{"formula": "ordered Hf2In2.5Al0.5", "sg": "#83", "xc": "DFT-r2SCAN", "V/N [Å^3/atom]": 21.0}
{"formula": "Ca4SiO6", "sg": "#167", "xc": "DFT-r2SCAN", "V/N [Å^3/atom]": 11.9}
{"formula": "copper zinc gallium telluride (CuZnGaTe3)", "sg": "#8", "xc": "r²SCAN+rVV10", "V/N [Å^3/atom]": 27.3}
{"formula": "yttrium bismuth telluride (Y3BiTe3)", "sg": "#11", "xc": "r²SCAN+rVV10", "V/N [Å^3/atom]": 34.1}
{"formula": "sodium indium oxide (Na3InO3)", "sg": "#2", "xc": "DFT-r2SCAN", "V/N [Å^3/atom]": 15.2}
{"formula": "BaSi6N8", "sg": "#44", "xc": "r²SCAN+rVV10", "V/N [Å^3/atom]": 11.9}
{"formula": "yttrium aluminum oxide (Y6Al3O)", "sg": "#36", "xc": "DFT-r2SCAN", "V/N [Å^3/atom]": 25.6}
{"formula": "lithium bismuth oxide (LiBi3O6)", "sg": "#14", "xc": "r²SCANh", "V/N [Å^3/atom]": 13.5}
{"formula": "erbium copper selenide (Er2CuSe)", "sg": "#63", "xc": "DFT-r2SCAN", "V/N [Å^3/atom]": 22.0}
{"formula": "orthorhombic BiMnO3", "xc": "r²SCAN+U", "V/N [Å^3/atom]": 12.1}
{"formula": "KZn2(BO3)F2", "sg": "#155", "xc": "DFT-r2SCAN", "V/N [Å^3/atom]": 12.9}
{"formula": "α-PbO", "sg": "#129", "xc": "r²SCAN+rVV10", "V/N [Å^3/atom]": 19.8, "lab value": "volume 19.64 Å³/atom (2 K, diffraction)"}